CuCoTi2 (space group P4/mmm) (+1% biaxial strain in the (100) plane) was studied in DFT (PBE), where its density of states within about 0.2 eV of the Fermi level equals 1.214 states/eV per atom, its mean Fermi velocity equals 2.407 10⁵ m/s, its spin polarisation near the Fermi level equals 4.20 % and its largest spin moment on one atom equals 0.543 μB. MoCrC2 (space group P63/mmc) (-3% biaxial strain in the (0001) plane, other dimensions held) was studied in DFT (PBEsol) (remark: doubtful: the average over energy may be far from the value at the Fermi level itself, and can even change the other way), where its density of states within about 0.2 eV of the Fermi level equals 0.294 states/eV per atom. ordered Hf1.5Ti1.5C2 (space group P3m1) (at 12 GPa) was studied in DFT (r2SCAN), where its density of states within about 0.2 eV of the Fermi level equals 0.361 states/eV per atom. Within DFT (PBE), Pd2PtFe (space group Fm-3m) (at 6 GPa) is found to have a density of states within about 0.2 eV of the Fermi level of 0.754 states/eV per atom, a mean Fermi velocity of 3.103 10⁵ m/s, a spin polarisation near the Fermi level of -23.29 % and a largest spin moment on one atom of 3.320 μB. Within DFT (r2SCAN), Sn3CuO4 (space group Pmm2) is found to have a density of states within about 0.2 eV of the Fermi level of 0.206 states/eV per atom. ordered SnCdSe1.5Te0.5 (space group Pmmm) was studied in TPSS, where its density of states within about 0.2 eV of the Fermi level equals 0.176 states/eV per atom. Within revPBE, CuGeSb2Te5 (space group P3m1) is found to have a density of states within about 0.2 eV of the Fermi level of 0.462 states/eV per atom. Within DFT (PBE), NiCoFeMn (space group P2/m) is found to have a density of states within about 0.2 eV of the Fermi level of 1.540 states/eV per atom, a mean Fermi velocity of 2.150 10⁵ m/s, a spin polarisation near the Fermi level of 9.12 % and a largest spin moment on one atom of 2.092 μB. Within DFT (LDA), cobalt monosilicide (space group P63/mmc) (started as wurtzite) is found to have a density of states within about 0.2 eV of the Fermi level of 0.807 states/eV per atom and an energy relative to the P213 structure of 748.5 meV/atom. Within vdW-DF-cx, LiIrF6 (space group R-3) is found to have a density of states within about 0.2 eV of the Fermi level of 0.794 states/eV per atom, a spin polarisation near the Fermi level of -99.90 % and a largest spin moment on one atom of 1.167 μB. CoMnB2 (space group Amm2) was studied in DFT (PBE), where its density of states within about 0.2 eV of the Fermi level equals 0.714 states/eV per atom, its mean Fermi velocity equals 2.186 10⁵ m/s, its spin polarisation near the Fermi level equals -36.80 % and its largest spin moment on one atom equals 1.635 μB. Within DFT (PBE), MoZrN2 (space group P-6m2) (+1% uniaxial strain along [1-100], other dimensions held) is found to have a density of states within about 0.2 eV of the Fermi level of 0.524 states/eV per atom, a mean Fermi velocity of 2.564 10⁵ m/s, an energy relative to the unstrained cell of 1.464 meV/atom and a uniaxial stress, positive in tension of 4.370 GPa. Within DFT (LDA), SnGe5 (space group P3m1) (at 6 GPa) is found to have a density of states within about 0.2 eV of the Fermi level of 0.051 states/eV per atom. Within PBEsol+SOC, Sn8CuAu (space group C222) (remark: doubtful) is found to have a density of states within about 0.2 eV of the Fermi level of 0.453 states/eV per atom. ReMoSe4 (space group P-6m2) (at 2 GPa) was studied in DFT (LDA), where its density of states within about 0.2 eV of the Fermi level equals 0.504 states/eV per atom. cupric oxide (space group P4/nmm) was studied in rVV10, where its density of states within about 0.2 eV of the Fermi level equals 0.507 states/eV per atom and its mean Fermi velocity equals 4.720 10⁵ m/s. FeCaCO2 (space group P4/mmm) (on the lattice of SrFeCO2) was studied in rev-vdW-DF2, where its density of states within about 0.2 eV of the Fermi level equals 0.366 states/eV per atom, its spin polarisation near the Fermi level equals -9.71 % and its largest spin moment on one atom equals 2.006 μB. Within DFT (PBE), Bi2Sn2Ni3 (space group C2/m) (remark: doubtful: the k-mesh, or the interpolation on it, may be too coarse) is found to have a density of states within about 0.2 eV of the Fermi level of 0.448 states/eV per atom. Within RPBE, TcOsO6 (space group P4/mmm) is found to have a density of states within about 0.2 eV of the Fermi level of 0.315 states/eV per atom. Within revPBE, SiC (space group P63/mmc) is found to have a density of states within about 0.2 eV of the Fermi level of 0.120 states/eV per atom. Cd3B2Pb3C2 (space group P-6m2) was studied in AM05, where its density of states within about 0.2 eV of the Fermi level equals 0.404 states/eV per atom. Within DFT (PBE), Ni (space group Fm-3m) is found to have a density of states within about 0.2 eV of the Fermi level of 1.703 states/eV per atom, a mean Fermi velocity of 2.821 10⁵ m/s, a spin polarisation near the Fermi level of -79.53 % and a largest spin moment on one atom of 0.613 μB. Measurements on Ni (Fm-3m) find an ordered moment of 0.62 μB (for Ni, neutron scattering). ZrTaPtZn (space group P4mm) was studied in DFT (r2SCAN), where its density of states within about 0.2 eV of the Fermi level equals 0.850 states/eV per atom and its mean Fermi velocity equals 4.113 10⁵ m/s. Within optB88-vdW, NbZr5 (space group Pmmm) is found to have a density of states within about 0.2 eV of the Fermi level of 1.472 states/eV per atom.